First-principles data

1. Mg₃ZnN₂O [P4/mmm]: PBEsol E_f -1.15 eV/atom
2. Ba2MnMoO6 [P4/mmm]: r2SCAN crystal density 6.499 g/cm3, average nearest-neighbour interatomic distance 2.119 Å, lattice parameter a 3.982 Å, length of lattice vector c 8.404 Å, ⟨dNN⟩ (Mo site, 6-fold coordination) 1.957 Å
3. Co₃Pt₂Si₅ [C2/m]: LDA (remark: doubtful: it includes the strain energy of another functional's geometry) E_f -0.44 eV/atom
4. Ba2ScS4 [I4/mmm]: r2SCAN (remark: doubtful: the average over energy may be far from the value at the Fermi level itself, and can even change the other way) near-Fermi-level density of states (DOS, window half-width ≈ 0.2 eV) 1.068 states/eV per atom
5. SnSi3O8 [Immm]: LAK average electron effective mass 0.36 m₀
6. SnSHCl [R3m]: PET-OMAD-S (machine-learned potential) (remark: doubtful: it includes the strain energy of another functional's geometry) E_f -0.07 eV/atom
7. CuCNS [P6₃mc], uniaxial strain ε = -1.6% along [11̄00]: GLLB-SC calculated band-gap energy 3.33 eV; vs lab value: unstrained CuCNS (P63mc): band gap 3.6 eV
8. Ba₂CdSb₂ [Cmc2₁]: PBEsol cell volume per atom 36.7 Å³/atom
9. Ba₄Hf₃Se₁₀ [I4/mmm]: PBEsol cell volume per atom 28.6 Å³/atom
10. Ga2AlTe4 [P1]: MVS near-Fermi-level density of states (DOS, window half-width ≈ 0.4 eV) 0.198 states/eV per atom
11. Ru₃CuCo₃ [R3m]: PBEsol+DMFT long-time d-shell moment in the paramagnet (maximum over sites) 0.636 μ_B, highest instantaneous on-site magnetic moment of the d electrons 1.623 μ_B, quasi-particle mass in units of the bare band mass 1.662
12. TiRhP [Pnma]: r2SCAN cell volume per atom 13.7 Å³/atom
13. AgCd₂AlSe₄ [P1], P1 ordered phase, 50% dissimilar pairs: r2SCAN cell volume per atom 26.7 Å³/atom
14. ScAl5B2N8 [P3m1]: LDA (remark: doubtful: it includes the strain energy of another functional's geometry) E_f -1.37 eV/atom
15. MgNa₂SnS₄ [I4̄]: PBEsol (remark: without LO-TO splitting) highest Γ-point phonon frequency 363 cm⁻¹
16. SrCu3Ge4O12 [Im-3], +2% biaxial strain in the (001) plane: HSEsol magnetization M 0.15 μ_B/atom